Simulation summary

| Formula | Symmetry | System | Method | Remark | Result | experimental value |
|---|---|---|---|---|---|---|
| geikielite (MgTiO3) | - | -3% axial strain in the [11-20] direction | rigid-ion Morse (force field) | - | V/N 10.4 Å³ per atom | unstrained MgTiO3 (R-3): volume 10.25 Å³/atom (diffraction) |
| ordered W0.75Mo0.25S2 | - | ultrathin sheet, uniaxially strained in-plane by +2%, normal to a shortest lattice vector, remaining dimensions unchanged | HSE06@PBE | - | CBM depth below vacuum 3.69 eV | - |
| cubic KGaHg2 | F-43m | - | PBEsol | without LO-TO splitting | highest Γ-point phonon frequency 163 cm-1 | - |
| orthorhombic ordered K2LiAs0.5P0.5 | Amm2 | (001)-plane biaxial strain: +3% | HSE06@PBE | - | computed minimum direct energy gap 1.494 eV | - |
| orthorhombic ordered W0.5Mo0.5Se2 | Pmmn | - | PBE+D3(BJ) | - | V/N 19.8 Å³ per atom | - |
| rhombohedral Cs6OBr4 | R-3c | -2.25% (10-10) biaxial strain, out-of-plane dimension fixed | PBE0 | - | computed band-gap energy 3.90 eV | - |
| trigonal ordered Hg0.5Zn0.5S | P3m1 | at a pressure of 2 GPa | LDA | - | electron band mass 0.06 m_e | - |
| tetragonal PbHgSSe | P4/mmm | - | LDA | - | near-Fermi-level density of states (DOS, window half-width ≈ 0.2 eV) 0.271 states/eV per atom; average band velocity magnitude at EF 6.568 10⁵ m/s | - |
| B2 RuAl | Pm-3m | (001)-plane biaxial strain: -1% | r²SCAN+rVV10 | - | near-Fermi-level density of states (DOS, window half-width ≈ 0.2 eV) 0.741 states/eV per atom; average band velocity magnitude at EF 5.888 10⁵ m/s | - |
| monoclinic TaNbO5 | P21/m | uniaxial strain ∥ [010]: +2.4%, transverse dimensions constant | PBE | doubtful | electron band mass 0.42 m_e | - |
| orthorhombic Cd3SSe2 | Imm2 | - | PBE+D3(BJ) | - | V/N 27.6 Å³ per atom | - |
| trigonal RhCo2Al3 | P-3m1 | - | PBE | - | near-Fermi-level density of states (DOS, window half-width ≈ 0.2 eV) 0.399 states/eV per atom; orientationally averaged unscreened plasma frequency 4.167 eV; intraband plasma frequency ωp (E ∥ ab) 4.159 eV; Drude ħω_p (c-axis component) 4.182 eV; orientation-averaged ρλ product 17.23 10⁻¹⁶ Ω m²; basal-plane ρλ 17.24 10⁻¹⁶ Ω m² | - |
| Ta2O5 | Cmmm | +1.6% uniaxial strain along [010] | PBEsol | - | energy relative to the unstrained structure 2.815 meV per atom; tension-positive uniaxial stress 4.178 GPa | - |
| Hf6TaNbC8 | C2/m | -3% biaxial strain in the (001) plane | r2SCAN | - | near-Fermi-level density of states (DOS, window half-width ≈ 0.4 eV) 0.201 states/eV per atom; average in-plane stress (tensile positive) -20.21 GPa | - |
| monoclinic HfNbCN | P21/m | - | PBE | doubtful: it includes the strain energy of another functional's geometry | total-energy difference E − E(ordered R3m) -7.446 meV per atom | - |
| rutile RuO2 | - | uniaxial strain ∥ [001]: +1%, transverse dimensions constant | GFN1-xTB (tight binding) | - | lowest Γ-point phonon frequency excluding acoustic modes (imaginary reported as negative) 144.1 cm-1 | - |
| tetragonal Ga2AlN3 | I-4m2 | - | PBEsol | - | V/N 11.1 Å³ per atom | - |
| cubic perovskite SrVO3 | - | - | PBE | - | V/N 11.5 Å³ per atom | volume 11.33 Å³/atom (diffraction) |
| monoclinic NbW3S3Se5 | Cm | -0.5% axial strain in the [001] direction | PBE+D3(BJ) | - | longest S bond length in the first coordination shell 2.445 Å; average strain perpendicular to the loading direction 0.099 % | - |
| SnO | - | sheet, +2% biaxial strain in its plane | PBEsol | - | energy relative to the unstrained structure 6.550 meV per atom; average in-plane stress σ2D (+ tensile, − compressive) 1.431 N/m | - |
| rhombohedral BiFeO3 | - | - | LDA+U | - | magnetization M 0.00 Bohr magnetons per atom | BiFeO3 (perovskite): saturation moment per atom 0.01 μB (in a saturating field, 5 K, weak ferromagnetism of canted antiferromagnet, epitaxial film, SQUID magnetometry) |
| NaHSeO4 | P21/c | -1.2% uniaxial strain along [001] | SevenNet-0+D3(BJ) (machine-learned potential) | - | energy relative to the unstrained structure 0.186 meV per atom; tension-positive uniaxial stress -0.375 GPa | - |
| CuPt-ordered InGaSb2 | R3m | -2.4% biaxial strain in the (0001) plane | PBE+D3(BJ) | without LO-TO splitting | highest Γ-point phonon frequency 229 cm-1 | - |
| L21 Ni2MnSb | - | - | WC | - | computed band-gap energy 0.00 eV | - |
| monoclinic ordered Sn0.875Si0.125 | Cm | - | PBEsol | - | computed band-gap energy 0.00 eV | - |
| InAlO3 | R-3c | - | PBEsol | - | direction-averaged hole mass mh (harmonic mean) 1.736 m_e; VRH shear modulus G 76.27 GPa; E_VRH 202.6 GPa; elastic constant C11 328.7 GPa; elastic constant C12 229.2 GPa | - |
| tetragonal K2Na2OBr2 | I4/mmm | - | PBE | - | computed minimum direct energy gap 1.061 eV | - |
| cubic Cs3Sb | Fm-3m | -1.2% uniaxial strain along [110] | PET-OMAD-S (machine-learned potential) | - | V/N 46.1 Å³ per atom | - |
| hexagonal FeTaS4 | P-6m2 | - | PBE+D3(BJ) | - | V/N 17.3 Å³ per atom | - |
| hexagonal AlBN2 | P-6m2 | - | PBE+D3 | - | V/N 13.6 Å³ per atom | - |
| orthorhombic ordered Cd0.25Zn0.75O | Amm2 | (001)-plane biaxial strain: +1.5% | PBE | - | V/N 13.6 Å³ per atom | - |
| monoclinic C2SiN4 | Cc | - | PBE | - | smallest first-neighbour distance of nitrogen 1.302 Å; longest N bond length in the first coordination shell 1.568 Å | - |